DFT results

r²SCAN run on cubic KSc3VP4 (P-43m, cubic) finished: electronic DOS in a window of about ±0.2 eV centered on the Fermi energy = 0.835 states/eV per atom
GGA-PBEsol run on monoclinic Na4FeO3 (Cc, monoclinic), +2% uniaxial strain along [001] finished: net magnetization = 0.50 μB/atom
PBE+D3(BJ) run on 3R-tantalum(IV) selenide, started as R3m (form 1) finished: electronic DOS in a window of about ±0.2 eV centered on the Fermi energy = 0.784 states/eV per atom, average v_F = 2.760 10⁵ m/s, ħω_p (directional average) = 2.915 eV, bare in-plane plasma frequency ω_p,ab = 3.452 eV, c-axis Drude plasma frequency = 1.290 eV, ρ_0λ averaged over transport directions = 17.10 10⁻¹⁶ Ω m²; vs experiment: TaSe2 (P63/mmc): plasma energy = 0.746 eV (along c, from the spectral weight below 2,000 cm⁻¹, by infrared reflectivity, on a single crystal), plasma energy = 0.746 eV (single crystal, along c, polarised reflectivity)
GGA-PBEsol run on tetragonal CoNiSi4 (P4/mmm, tetragonal), at 3 GPa finished: lowest zone-centre optic mode frequency (negative when imaginary) = 188.2 cm-1